{"compound": "LuLaSe3(001)", "space_group": "Cmcm, orthorhombic", "method": "r2SCAN+rVV10", "specific surface energy [J m-2]": 0.87}
{"compound": "Na2BiSbSe4", "space_group": "P2/m", "method": "r2SCAN meta-GGA", "B0 [GPa]": 39}
{"compound": "Ta14HgTe2Se2", "space_group": "P-4m2", "method": "r2SCAN+rVV10", "enthalpy of formation [eV atom⁻¹]": -0.23}
{"compound": "NiCu8Ca7O16", "space_group": "Fmm2, orthorhombic", "method": "HSE06 hybrid DFT", "atomic volume [Å³ per atom]": 11.9}
{"compound": "NaTeO3F", "space_group": "P2_1/c, monoclinic", "method": "HSE06 hybrid DFT", "calculated Eg [eV]": 4.19}
{"compound": "Zr2BS", "space_group": "P6_3/mmc, hexagonal", "method": "r2SCAN meta-GGA", "G-modulus [GPa]": 108, "Young's modulus of elasticity [GPa]": 260}
{"compound": "CoNiSi2", "space_group": "P21", "system": "dilute As solute", "method": "r2SCAN meta-GGA", "arsenic heat of solution [eV]": 1.45, "As solution enthalpy at saturation [eV]": 1.61, "relaxation volume of the As solute [Å^3]": 4.1, "solution enthalpy difference (at saturation minus from the element) [eV]": 0.17}
{"compound": "AlIn3As4", "space_group": "R3m, rhombohedral", "method": "HSE06 hybrid DFT", "calculated Eg [eV]": 0.78}
{"compound": "ZnInGaO4", "space_group": "P2/m", "method": "HSE06 hybrid DFT", "calculated Eg (direct) [eV]": 3.35, "calculated band gap including spin-orbit coupling [eV]": 3.02, "calculated density [g/cm3]": 6.38, "decomposition energy (negative if stable) [meV/atom]": 12, "experiment": "ZnInGaO4 (R-3m): band gap 3.5 eV (single crystal), band gap 3.27 eV (powder, optical gap); ZnInGaO4 (amorphous): density 5.9 g/cm³ (film, X-ray reflectivity)"}
{"compound": "antiperovskite Ni3CoN", "method": "r2SCAN meta-GGA", "B0 [GPa]": 223}
{"compound": "Y7H2O7F5", "space_group": "R3, rhombohedral", "method": "HSE06 hybrid DFT", "calculated Eg [eV]": 5.26}
{"compound": "LaTeF", "space_group": "P4/nmm, tetragonal", "method": "r2SCAN+rVV10", "atomic volume [Å³ per atom]": 23.3}
{"compound": "BeB2C2", "space_group": "Pmmn, orthorhombic", "method": "G0W0@r2SCAN", "lowest direct QP gap from one-shot GW starting from r2SCAN [eV]": 1.80, "ΔEg (direct minus fundamental, G0W0 from r²SCAN) [eV]": 0.45}
{"compound": "CsCl-type FeSi", "method": "r2SCAN, harmonic", "min ω_opt(Γ) (r2SCAN, < 0 if imaginary) [1/cm]": 335, "largest vibrational wavenumber at the Brillouin-zone centre (r2SCAN, LO shift omitted) [1/cm]": 335, "r2SCAN frequency of the softest cell-doubling mode (imaginary shown as negative) [1/cm]": 197, "r2SCAN most negative phonon frequency (0 if no imaginary modes) [1/cm]": 0, "highest phonon frequency calculated with r2SCAN [1/cm]": 514, "centre of gravity of the r²SCAN vibrational density of states [1/cm]": 313, "experiment": "FeSi (cubic B20, P213): highest zone-centre phonon 454 cm⁻¹ (single crystal, 4 K, far-infrared reflectivity)"}
{"compound": "SnCoHf", "space_group": "F-43m, cubic", "method": "r2SCAN meta-GGA", "atomic volume [Å³ per atom]": 19.0}
{"compound": "Cu3BaSi(001)", "space_group": "Pmma, orthorhombic", "method": "r2SCAN meta-GGA", "specific surface energy [J m-2]": 0.63}
{"compound": "Ni3Sb5", "space_group": "Cmc2_1, orthorhombic", "method": "r2SCAN meta-GGA", "atomic volume [Å³ per atom]": 20.2}
{"compound": "NbS2I2", "space_group": "C2/m", "method": "r2SCAN+D4", "B0 [GPa]": 19}
{"compound": "CaMgW2O8", "space_group": "C2/m", "method": "r2SCAN+U ΔSCF, scaled to measurement", "remark": "in a strongly distorted host", "predicted lowest Ce³⁺ 4f → 5d excitation energy [eV]": 3.54}
{"compound": "YAgS2", "space_group": "R-3m", "method": "r2SCAN meta-GGA", "net spin moment [μ_B/atom]": 0.00}
{"compound": "CdMgSrP2", "space_group": "P2_1/c, monoclinic", "method": "r2SCAN meta-GGA", "net spin moment [μ_B/atom]": 0.00}
{"compound": "Rb2BaO2", "space_group": "R-3m", "method": "HSE06 hybrid DFT", "calculated Eg (direct) [eV]": 2.35, "calculated band gap including spin-orbit coupling [eV]": 1.94}
{"compound": "B2TeO6", "space_group": "R-3, rhombohedral", "method": "r2SCAN meta-GGA", "calculated density [g/cm3]": 3.89, "cohesive energy per atom [eV atom⁻¹]": 5.31}
{"compound": "FeCrP2O8", "space_group": "C2/m, monoclinic", "method": "r2SCAN+U", "calculated density [g/cm3]": 3.90, "decomposition energy (negative if stable) [meV/atom]": 4}
{"compound": "Sn2AlLiF12", "space_group": "P-31c, trigonal", "method": "r2SCAN meta-GGA", "atomic volume [Å³ per atom]": 12.3}
{"compound": "Re2W9N18", "space_group": "P-62m, hexagonal", "method": "r2SCAN meta-GGA", "remark": "the magnetic order is undecided", "maximum magnetic moment on an individual atom [μ_B]": 0.50, "μ0M [T]": 0.07, "absolute spin polarisation at the Fermi level [%]": 64, "E(lowest non-FM order) − E(FM) [meV per magnetic atom]": 0.0}
{"compound": "HfZr3CN3", "space_group": "Pm-3m", "method": "r2SCAN meta-GGA", "G-modulus [GPa]": 175, "Young's modulus of elasticity [GPa]": 429}
{"compound": "AlNbLi2K2As4", "space_group": "C222, orthorhombic", "method": "r2SCAN meta-GGA", "calculated density [g/cm3]": 3.51, "decomposition energy (negative if stable) [meV/atom]": 76, "cohesive energy per atom [eV atom⁻¹]": 3.33}
{"compound": "Cu2SiTe2Se", "space_group": "Cc, monoclinic", "method": "r2SCAN+rVV10", "net spin moment [μ_B/atom]": 0.00}
{"compound": "FeNi2Zn", "space_group": "I4/mmm", "method": "r2SCAN meta-GGA", "enthalpy of formation [eV atom⁻¹]": -0.16}
{"compound": "SiB31P32H", "space_group": "R3m, rhombohedral", "system": "nonmagnetic calculation", "method": "r2SCAN+rVV10", "calculated Eg [eV]": 1.13}
{"compound": "TiTa2O7", "space_group": "C2/c", "method": "r2SCAN meta-GGA", "calculated density [g/cm3]": 7.58, "cohesive energy per atom [eV atom⁻¹]": 7.19}